First-principles data

mBJ run on cristobalite-like BPO₄, under 4.5 GPa pressure finished: electron effective mass m* = 0.65 m_e
GGA-PBEsol run on GaBP₂ (P3m1) finished: elastic modulus C33 = 310.8 GPa, elastic modulus C44 = 66.13 GPa, Voigt-Reuss-Hill Poisson ratio ν_VRH = 0.207, empirical-model Hv = 12.31 GPa, longitudinal acoustic velocity (polycrystalline average) = 7.617 km/s, transverse wave speed cT in a polycrystalline solid = 4.630 km/s
r²SCAN run on ordered Ge₀.₂₅Si₀.₇₅ (P3m1), -1.5% axial strain in the [0001] direction finished: V/N = 20.5 Å^3/atom
GGA-PBEsol run on TaW₇ (Im3̄m) finished: density = 19.21 g/cc, mean nearest-neighbour distance = 2.741 Å, lattice parameter a = 6.331 Å, average distance between W and its 8 nearest neighbours = 2.741 Å, average distance between Ta and its 8 nearest neighbours = 2.741 Å
GGA-PBEsol run on ordered Sc₀.₅Al₀.₅N (R3m), +1.6% axial strain in the [11̄00] direction (remark: doubtful) finished: electron effective mass m* = 1.55 m_e
GGA-PBE run on ordered InP₀.₇₅As₀.₂₅ (P4̄m2) finished: V/N = 27.1 Å^3/atom
GGA-PBEsol run on hcp Mg (P6₃/mmc), under 2 GPa pressure finished: compression modulus = 46 GPa [measured: Mg (P63/mmc) at ambient pressure: bulk modulus = 34 GPa (polycrystal, 293 K)]
GGA-PBE run on L12 VIr₃ finished: V/N = 14.1 Å^3/atom [measured: volume = 13.83 Å³/atom (diffraction)]